First-principles data

Compound & Symmetry & Case & Functional & Remark & Result & experiment \\
\hline
Al$_4$InN$_3$As$_2$ & #160 & in the unit cell of InGa$_4$N$_3$As$_2$ & DFT (LDA) & - & density of states within about 0.2 eV of the Fermi level 0.116 states/eV per atom & - \\
Ag$_3$Ru$_3$W$_2$ & #38 & - & hybrid DFT (HSE06) & - & volume 15.4 Å³/atom & - \\
NbTi$_5$ & #189 & - & PET-OMAD-S (machine-learned potential) & doubtful: the cell is unstable against strain in DFT & elastic constant C44 35.80 GPa; Poisson's ratio (Hill average) 0.333; longitudinal speed of sound in a polycrystal 5.670 km/s; transverse speed of sound in a polycrystal 2.840 km/s; elastic Debye temperature 369.6 K & - \\
GeBi$_4$Te$_7$ & #164 & biaxially strained by -1% in the (0001) plane & rVV10 & - & energy relative to the unstrained cell 1.377 meV/atom; mean in-plane stress, positive in tension -0.638 GPa & - \\
CoZn$_2$MnSe$_4$ & #111 & +0.75% axial strain in the [001] direction & TM & - & largest spin moment on one atom 4.140 μB & - \\
Cu$_3$Li & #25 & - & WC & doubtful & mean Fermi velocity 7.865 10⁵ m/s & - \\
Al$_2$In$_4$AsP$_5$ & #156 & - & DFT-PBEsol & without LO-TO splitting & top optical phonon 443 cm-1 & - \\
Zn$_3$Mg$_3$GeO$_8$ & #12 & - & hybrid DFT (HSE06) & - & energy of formation -2.09 eV/atom & - \\
Sn2Ge5Si & P3m1 & -3% uniaxial strain along [0001] & AM05 & - & volume 25.2 Å³/atom & - \\
Ni$_2$W & #63 & - & hybrid DFT (HSE06) & without LO-TO splitting & top optical phonon 275 cm-1 & - \\
NbTaZr$_2$Ge$_2$ & #71 & biaxially strained by +1.5% in the (001) plane & DFT (r2SCAN) & - & longest distance from Nb to its first shell of neighbours 2.808 Å; strain normal to the (001) plane -0.797 % & - \\
Ca$_2$SrBaO$_4$ & #123 & - & DFT-PBEsol & - & elastic Debye temperature 451.8 K & - \\
NaSi (sodium silicide) & #156 & - & vdW-DF-cx & - & volume 26.4 Å³/atom & NaSi (C2/c): volume 24.23 Å³/atom (293 K, diffraction) \\
BiAlO$_4$ & #152 & - & DFT (r2SCAN) & - & mean electronic relative permittivity 3.753; long-wavelength refractive index (mean over directions) 1.937 & - \\
Pb6S5 & C2/m & +2% biaxial strain in the (001) plane & DFT-PBEsol & without LO-TO splitting & top optical phonon 225 cm-1 & - \\
In2Al2As3N & Amm2 & - & hybrid DFT (HSE06) & doubtful: it includes the strain energy of another functional's geometry & energy of formation -0.35 eV/atom & - \\
L12 Pt$_3$Cr & - & - & rVV10 & - & net moment 0.66 μB/atom & saturation moment per atom 0.63 μB (spontaneous magnetization) \\
Ba$_5$SSe$_4$ & #71 & - & DD-PBE0 & - & computed band gap 3.31 eV & - \\
BiTeF & #156 & -0.8% axial strain in the [11$\bar{2}$0] direction & HSE06+D3 & - & lowest optical phonon at the zone centre (negative if imaginary) 78.65 cm⁻¹ & - \\
CuFeN & #129 & at p = 4 GPa & hybrid DFT (HSE06) & - & density of states within about 0.2 eV of the Fermi level 0.262 states/eV per atom; spin polarisation near the Fermi level -21.55 %; largest spin moment on one atom 3.740 μB & - \\
WHf$_2$Si$_6$ & #21 & - & DFT-PBEsol & - & elastic Debye temperature 518.5 K & - \\
CdCa$_2$I$_6$ & #12 & - & DFT (LDA) & - & energy of formation -1.68 eV/atom & - \\
GdTaO4 & P2/c & -1% biaxial strain in the (001) plane & hybrid DFT (HSE06) & - & computed band gap 5.74 eV & - \\
TaCsOCl$_4$ & #5 & - & r²SCAN+D3(BJ)-ATM & - & energy of formation -2.19 eV/atom & - \\